DFT results

Formula & Space group & Case & Method & Remark & Result & experiment \\
\hline
clinopyroxene MgGeO3 & C2/c & - & GGA-PBEsol & - & V/N 11 Å³ per atom & volume = 10.88 Å³/atom (293 K, diffraction) \\
Al$_{2}$Sc$_{3}$N$_{5}$ & I4/mmm & (110) face, t$_{film}$ = 4.3 Å & GGA-PBE & - & calculated smallest valence-to-conduction band gap at the same k-point 1.269 eV & - \\
NbTaC$_{2}$ & Pmm2 & P-on-C substitution (next to 2 Nb and 4 Ta), site fraction 1/16 & GGA-PBE & doubtful: it includes the strain energy of another functional's geometry & substitution energy -0.3 eV & - \\
HfTiO4 & C2/m & (001) surface, 14.5 Å film & GGA-PBEsol & - & mean nearest-neighbour (NN) spacing 1.931 Å; vertical distance between the film's topmost and bottommost nuclei 13.05 Å; shortest interatomic contact 1.803 Å & - \\
marcasite-type RuSb$_{2}$ & - & Ag-on-Ru substitution, site fraction 1/8 & GGA-PBE & - & a-axis lattice constant 6.003 Å; b 6.766 Å; c-axis lattice parameter 3.310 Å; average of the 6 shortest interatomic distances from the doping site 2.788 Å; ΔV$_{atom}$/V$_{atom}$ 2.523 % & - \\
ZnTe & P63mc & - & MACE-MPA-0 (machine-learned potential) & - & enthalpy of formation -0.5 eV/atom & ZnTe (F-43m): formation enthalpy = -28.1 kcal/mol, or -0.609 eV/atom (298 K) \\
Sn4S5Te2Se & Cm & I substituting for Te, 16.7% I & r²SCAN & - & density of states within about 0.4 eV of the Fermi energy 0.120 states/eV per atom & - \\
2H-CuInO2 & P63/mmc & (11-20) surface, 6.6 Å film & GGA-PBEsol & - & valence band maximum below the vacuum level 4.7 eV & - \\
D019 Co$_{3}$Nb & - & (10$\bar{1}$0) face, t$_{film}$ = 9.0 Å & LDA & - & density of states within about 0.2 eV of the Fermi energy 1.552 states/eV per atom & - \\
YLaO$_{3}$ & R32 & Ba-on-Y substitution, site fraction 1/6 & PET-OMat-S (machine-learned potential) & - & substitution energy 4.0 eV & - \\
SnGeSiN$_{4}$ & P2$_{1}$/m & neutral Ge antisite on the Sn site, 28-atom cell, μ$_{i}$ = μ$_{i}$(pure element) & GGA-PBE & - & E$_{f}$ -0.9 eV & - \\
Ga$_{4}$P$_{2}$AsSb & R3m & neutral P antisite on the As site, 32-atom simulation cell & r²SCAN & - & calculated electronic gap between occupied and empty levels 0.000 eV & - \\